YAuSn (space group P63mc)
functional: r2SCAN+rVV10
volume: 23.2 Å³/atom
lab value: volume 22.87 Å³/atom (diffraction)

Y2Cu2Zn (space group Immm), (112) surface
functional: r2SCAN+rVV10
surface energy: 1.37 J/m2

tantalum monoboride (space group Cmcm), (041) surface plane
functional: r2SCAN
work function: 4.65 eV
lab value: TaB (Cmcm): work function 2.9 eV

Y₁₅AlGe₁₆O₅₆ (space group Cm)
functional: r2SCAN
volume: 11.0 Å³/atom

HfVAs (space group Pnma)
functional: r2SCAN
formation energy: -0.89 eV/atom

Ge3Se4 (space group P212121)
functional: HSE06
theoretical least direct gap: 1.20 eV
theoretical band gap with spin-orbit coupling: 1.03 eV

ordered ZnSe₀.₂S₀.₈ (space group I-4m2)
functional: r2SCAN
shear modulus: 34 GPa
Young's modulus: 90 GPa

ReFeSi (space group Pm)
functional: r2SCAN
remark: the magnetic order is undecided
net magnetic moment: 0.33 μB/atom

CuScSnS₃ (space group Cmc2₁)
functional: HSE06
theoretical least direct gap: 2.13 eV
theoretical band gap with spin-orbit coupling: 1.96 eV

Ca₃Ag₃In₈ (space group Immm), (001) surface plane
functional: r2SCAN
work function: 3.38 eV

TbIrIn (space group P-62m)
functional: r2SCAN
volume: 21.3 Å³/atom

La₂Pd₇Al₁₂ (space group P-6)
functional: r2SCAN
volume: 17.2 Å³/atom

ordered GeTe₀.₅Se₀.₅ (space group R-3m)
functional: r2SCAN
volume: 24.4 Å³/atom

Hf2Ti3C4 (space group C2/m)
functional: r2SCAN
formation energy: -0.93 eV/atom

Ce₃HgO (space group Pm-3m)
functional: r2SCAN+rVV10
theoretical band gap: 0.00 eV

SmAg₄Cd (space group F-43m)
functional: r2SCAN
formation energy: -0.23 eV/atom